{"compound": "C15 Bi₂Cs", "system": "fixed RbBi₂ cell", "method": "DFT (r2SCAN)", "bulk modulus [GPa]": 36}
{"compound": "Zn₃PbSe₂Te₂", "space_group": "Pm, no. 6", "method": "DFT (r2SCAN)", "energy of formation [eV per atom]": -0.6}
{"compound": "Sb₂SSeTe", "space_group": "R3m, no. 160", "system": "under biaxial strain of -1.5% in the (0001) plane", "method": "r2SCAN+rVV10", "volume [Å³ per atom]": 28}
{"compound": "RuGe (ruthenium germanide)", "space_group": "P6₃/mmc, no. 194", "system": "starting model isostructural with NiAs", "method": "DFT (PBE)", "remark": "doubtful: it includes the strain energy of another functional's geometry", "energy relative to the P213 structure [meV/atom]": 143.9}
{"compound": "L12 FePd₃", "space_group": "Pm-3m, no. 221", "system": "under biaxial strain of +2.4% in the (001) plane", "method": "DFT (PBEsol)", "calculated band gap [eV]": 0.0, "measured": "unstrained FePd3 (Pm-3m): band gap 0 eV (a metal, no gap)"}
{"compound": "neodymium antimonide (NdSb)", "space_group": "I4/mmm, no. 139", "system": "sheared by +4.5% between the [100] and [001] axes", "method": "DFT (PBEsol)", "density of states within about 0.4 eV of the Fermi level [states/eV per atom]": 2.782, "largest spin moment on one atom [μB]": 3.006, "energy relative to the unstrained cell [meV/atom]": 2.646, "shear stress [GPa]": 0.602, "measured": "unstrained NdSb (Fm-3m): ordered moment 2.9 μB (for Nd, give or take 0.2)"}
{"compound": "Cu2CN2", "space_group": "I4/mmm", "system": "-0.75% biaxial strain in the (100) plane", "method": "DFT (PBEsol)", "energy relative to the unstrained cell [meV/atom]": 0.828, "mean in-plane stress, positive in tension [GPa]": -1.382}
{"compound": "Sn4C3Ge", "space_group": "P-4m2", "method": "DFT (r2SCAN)", "volume [Å³ per atom]": 19}
{"compound": "H", "space_group": "Cmmm", "system": "+2.25% shear strain between [010] and [100]", "method": "PET-OMAD-S+D3(BJ) (machine-learned potential)", "remark": "doubtful: it relaxed to a cell whose proportions differ from the given one's by over 8%", "energy relative to the unstrained cell [meV/atom]": 0.012, "shear stress [GPa]": 0.023}
{"compound": "TiHfSrBaO₆", "space_group": "Cm, no. 8", "system": "uniaxial strain ∥ [001]: +2%", "method": "PBE0", "calculated band gap [eV]": 4.7}
{"compound": "cadmium bromide (CdBr₂)", "system": "two-dimensional crystal, fixed CdCl₂ cell", "method": "HSE06@PBE", "electron affinity [eV]": 3.5}
{"compound": "hafnium titanate (HfTiO₄)", "space_group": "Cmmm, no. 65", "method": "DFT (PBE)", "remark": "without LO-TO splitting", "top optical phonon [cm⁻¹]": 777}
{"compound": "B2 ScRu", "space_group": "Pm-3m", "system": "+2% biaxial strain in the (111) plane", "method": "PET-OMAD-S (machine-learned potential)", "remark": "without LO-TO splitting", "top optical phonon [cm⁻¹]": 221}
{"compound": "CdZnS₂ (cadmium zinc sulfide)", "space_group": "Cm, no. 8", "system": "sheared by +5.4% between the [100] and [010] axes", "method": "DFT (PBE)", "calculated smallest direct gap [eV]": 1.481}
{"compound": "MgZnO₂ (magnesium zinc oxide)", "space_group": "P3m1, no. 156", "system": "under biaxial strain of +1% in the (0001) plane", "method": "DFT (PBE)", "static permittivity": 8}
{"compound": "BaB₂S₄", "space_group": "Cc, no. 9", "method": "PBEsol+D3", "hole mass (harmonic mean over directions) [m_e]": 1.251}